Calculated properties

r2SCAN+rVV10 run on rhombohedral Sb2Se3 [R-3m] finished: mean atomic volume = 27.2 Å³ per atom [experiment: Sb2Se3 (Pnma): volume = 27.09 Å³/atom (diffraction)]
r2SCAN run on Ni7Ge2Si2 [P3m1] finished: enthalpy of formation = -0.32 eV atom⁻¹
SCAN+rVV10 run on ZrSe2O6 [P-3m1], +3% biaxial strain in the (0001) plane, other dimensions held finished: computed electronic band gap = 4.21 eV
r2SCAN run on Cu6RhNi [P4/mmm] finished: density ρ = 9.637 g/cm3, average nearest-neighbor distance = 2.519 Å, unit cell dimension a = 5.143 Å, c-axis length = 3.537 Å, average Rh-site bond length (12 nearest neighbors) = 2.571 Å
r2SCAN run on In5SnBi2AsTe [P1], on the lattice of In5SnSb2AsTe finished: average nearest-neighbor distance = 2.739 Å, average Bi-site bond length (4 nearest neighbors) = 2.885 Å
PBEsol run on AlGa4P2As3 [Imm2] finished: polycrystalline longitudinal elastic wave velocity vl = 5.487 km/s, S-wave velocity of the polycrystalline material = 3.173 km/s, θD from elastic constants = 376.0 K
SevenNet-l3i5 (machine-learned potential) run on Al6Zn2Mn [P-62c] (remark: without LO-TO splitting) finished: highest-frequency Γ mode without LO–TO splitting = 322 cm-1
SevenNet-0 (machine-learned potential) run on GaAlCd2Ti2Hf2 [Pmm2] (remark: without LO-TO splitting) finished: highest-frequency Γ mode without LO–TO splitting = 295 cm-1
PBEsol run on SrGa2O4 [Pnma], on the lattice of CaGa2O4 finished: direction-averaged hole mass mh (harmonic mean) = 1.279 m_e
LDA run on AlNaSiS4 [I-4] (remark: doubtful: it includes the strain energy of another functional's geometry) finished: enthalpy of formation = -1.05 eV atom⁻¹
r2SCAN run on Al2PtNiCo3Ti3 [Cm], -2.4% uniaxial strain along [010] finished: unit cell dimension a = 12.93 Å, lattice parameter b = 4.094 Å, c-axis length = 5.222 Å, density ρ = 7.905 g/cm3, average nearest-neighbor distance = 2.508 Å, shortest bond length from Pt to its first coordination sphere = 2.576 Å
HISS run on MoZrTi2Se8 [C2/m], +3% biaxial strain in the (100) plane finished: computed electronic band gap = 0.00 eV
HSE06 run on CuInSi2O6 [R3], +0.5% biaxial strain in the (0001) plane finished: computed electronic band gap = 2.18 eV
MS-B86bl run on ordered NiGe1.5Si0.5 [Aem2] finished: density of states within about 0.4 eV of the Fermi energy = 0.348 states/eV per atom
r2SCAN run on ordered CdS0.5Se0.5 [P3m1], +3.38% shear strain between [11-20] and [1-100] finished: computed minimum direct band gap = 1.092 eV
PET-OMat-S (machine-learned potential) run on MoTa6 [I4/mmm], -4.5% biaxial strain in the (110) plane, other dimensions held finished: E_strained − E_unstrained = 105.5 meV per atom, mean in-plane normal stress in the tension-positive convention = -23.57 GPa
r2SCAN+D3(BJ) run on Ti2SnTe3Se3 [P3m1] (remark: doubtful: it includes the strain energy of another functional's geometry) finished: enthalpy of formation = -0.77 eV atom⁻¹
rev-vdW-DF2 run on Nb2CN [P-3m1], -0.75% biaxial strain in the (10-10) plane finished: density of states within about 0.4 eV of the Fermi energy = 0.396 states/eV per atom
BEEF-vdW run on Ga4Al3N4P3 [Imm2], +4.5% uniaxial strain along [010] finished: computed minimum direct band gap = 0.172 eV
revTPSS run on AlGaCu2O4 [P-3m1], +0.8% biaxial strain in the (0001) plane finished: electron effective mass m* = 0.52 m_e
r2SCAN run on Cd2Sn5Se3Te4 [Imm2] finished: density of states within about 0.4 eV of the Fermi energy = 0.136 states/eV per atom
SevenNet-0 (machine-learned potential) run on IrNaF6 [R-3m] finished: enthalpy of formation = -1.81 eV atom⁻¹
HSE06+D3(BJ) run on SnMo2S6 [P3m1] finished: computed electronic band gap = 0.62 eV
r2SCAN run on rhombohedral FeBiO3 [R3c] finished: computed electronic band gap = 1.85 eV